AgIn₂S₃Cl [Imm2, No. 44] / r²SCAN / formation energy from the elements: -0.78 eV atom⁻¹
anhydrous magnesium chloride [Pnma, No. 62] / time-dependent LDA / energy loss at the strongest EEL peak by time-dependent density functional theory: 20.2 eV
Dy2MgO2Cl4 [P-4m2] / HSE (remark: 4f levels left out) / calculated band gap: 5.91 eV
InBH₄ [F4̄3m, No. 216] / r2SCAN+rVV10 / calculated direct gap Eg^dir: 3.22 eV
tetragonal AISe / r2SCAN+rVV10 / mass density: 5.72 g/cm^3 / cohesive energy Ec: 3.30 eV atom⁻¹; vs experimental value: density 5.81 g/cm³ (chalcopyrite, X-ray), cohesive energy 3.122 eV per atom (mass spectrometry)
Cs₂I₃(HF₂) [C2/m, No. 12] / rev-vdW-DF2 / mean atomic volume: 33.6 A^3/atom
WS₄ [C2, No. 5] / r2SCAN+D4 / electron DOS mass: 1.61 m0 / minimum interband spacing to the next-higher band over near-edge electron states: 0.00 eV / minimum directional electron effective mass: 0.30 m0 / interband spacing to the next-higher band at the electron band edge: 0.00 eV / hole density-of-states effective mass: 1.95 m0 / smallest separation ΔE_min to the next band for near-edge hole states: 0.30 eV
Zr6FeBi2 [P-62m] / r²SCAN / formation energy from the elements: -0.34 eV atom⁻¹
NaLi2NiGe3 [Cmcm] / r2SCAN+rVV10 / mass density: 3.98 g/cm^3 / E_hull (compound itself excluded from the hull): 62 meV per atom / cohesive energy Ec: 3.31 eV atom⁻¹ / density of states at the Fermi level: 0.24 per eV per atom
La5ThTl2 [P4/mmm] / GGA-PBEsol / net spin moment: 0.00 Bohr magnetons per atom
strontium zincate [Pnma, No. 62] / r2SCAN+rVV10 / net spin moment: 0.00 Bohr magnetons per atom
BaPtP [P2₁3, No. 198], wavelength: 532, thickness: 10 / GGA-PBEsol / lowest of the three principal plasma energies: 1.75 eV / ωp,mid/ωp,max (principal values): 1 / 532 nm reflectivity: 42 % / localized surface plasmon resonance quality factor −ε1/ε2 at 532 nm: 0.00 / L* value: 72 / CIELAB a*: 0.00
AgLuS₂ [P3m1, No. 156] / HSE / calculated band gap: 3.15 eV
titanium nitride fluoride [P4/nmm, No. 129] / r2SCAN+D4 / mean atomic volume: 11.3 A^3/atom
K₃BC₂N₂ [Imm2, No. 44] / r2SCAN+rVV10 / total (electronic + ionic) dielectric constant: 7.9
zirconium(III) chloride [P6₃/mcm, No. 193] / GGA-PBE / mean atomic volume: 34.4 A^3/atom; vs experimental value: ZrCl3 (C2/m): volume 40.84 Å³/atom (diffraction)